DFT results

monoclinic HfTiSe₄ (#10)
functional: r2SCAN+rVV10
net magnetic moment μ: 0.0 μ_B/atom

trigonal Sc₆Zr₂O (#164)
functional: r²SCAN
net magnetic moment μ: 0.0 μ_B/atom

tetragonal Ra₂VO₄ (#139)
functional: r2SCAN+U
net magnetic moment μ: 0.0 μ_B/atom

CaCu3Ir4O12 (Im-3)
functional: r²SCAN
remark: the magnetic order is undecided
net magnetic moment μ: 0.0 μ_B/atom

SrSi (Immm)
functional: r2SCAN+rVV10
remark: the magnetic order is undecided
net magnetic moment μ: 0.0 μ_B/atom

tetragonal Ba₂IrO₄ (#139)
functional: GGA-PBEsol
net magnetic moment μ: 0.0 μ_B/atom

orthorhombic PtGeSe (#29)
functional: r2SCAN+rVV10
net magnetic moment μ: 0.0 μ_B/atom

rhombohedral La₄Ir₂Br (#166)
functional: r2SCAN+rVV10
net magnetic moment μ: 0.0 μ_B/atom

triclinic AgCd₃InS₅ (#1)
functional: r2SCAN+rVV10
net magnetic moment μ: 0.0 μ_B/atom

tetragonal lithium indium oxide (LiInO₂) (#141)
functional: r2SCAN+rVV10
net magnetic moment μ: 0.0 μ_B/atom

LaSeS (P21/c)
functional: r2SCAN+rVV10
net magnetic moment μ: 0.0 μ_B/atom

cubic Y₂Mn₂O₇ (#227)
functional: r²SCAN
net magnetic moment μ: 0.5 μ_B/atom
measured: saturation moment per atom 0.4818 μB (powder, 5 K, magnetization versus field)

ScMoO4 (C2/m)
functional: r²SCAN
net magnetic moment μ: 0.0 μ_B/atom

brownmillerite Sr₂In₂O₅
functional: HSEsol
net magnetic moment μ: 0.0 μ_B/atom

monoclinic ZrSe₂S (#11)
functional: HSE06+D3
net magnetic moment μ: 0.0 μ_B/atom

fcc lead
functional: GGA-PBEsol
net magnetic moment μ: 0.0 μ_B/atom

cubic NaWO₃
functional: r²SCAN
net magnetic moment μ: 0.0 μ_B/atom

cubic ScZr₃Co₂ (#227)
functional: r²SCAN
net magnetic moment μ: 0.0 μ_B/atom

monoclinic CaCu₂V₂O₈ (#14)
functional: r2SCAN+U
net magnetic moment μ: 0.0 μ_B/atom

tetragonal CdZn₄Se₅ (#119)
functional: r²SCAN
net magnetic moment μ: 0.0 μ_B/atom

NaLi2CrO4 (I-42m)
functional: r2SCAN+U
remark: the magnetic order is undecided
net magnetic moment μ: 0.0 μ_B/atom

orthorhombic CaRuO₄ (#63)
functional: r²SCAN
net magnetic moment μ: 0.0 μ_B/atom

Cr47FeC48 (P-62m)
functional: r²SCAN
net magnetic moment μ: 0.0 μ_B/atom

LaCuSbO (P4/nmm)
functional: r²SCAN
net magnetic moment μ: 0.0 μ_B/atom